First-principles data

- 6H-zinc sulfide in #186, (0001) in-plane biaxial strain of -1.6%: Stillinger-Weber (force field) mean atomic volume 19.5 Å³ per atom [observed: unstrained ZnS (8-layer polytype, P63mc): volume = 19.71 Å³/atom (diffraction)]
- trigonal Ge3Si in #156, -1.2% [1-100] uniaxial strain: GGA-PBEsol mean atomic volume 22.0 Å³ per atom
- LuBiAl2O6 in P4/mmm: LDA mean atomic volume 9.9 Å³ per atom
- CoNi3Si8 in P4/mmm, +2% biaxial strain in the (001) plane: PET-OMAD-S (machine-learned potential) mean atomic volume 13.1 Å³ per atom
- Mo2Pt3Pd in Pmm2: EAM (force field) mean atomic volume 15.4 Å³ per atom
- tetragonal Sr2ZrTiO6 in #99: AM05 mean atomic volume 13.1 Å³ per atom
- Sn3Si5 in R3m, +1% biaxial strain in the (0001) plane: GGA-PBE mean atomic volume 26.4 Å³ per atom
- Ti2AuCuSi4 in P-4m2, at 5 GPa: r²SCAN mean atomic volume 14.0 Å³ per atom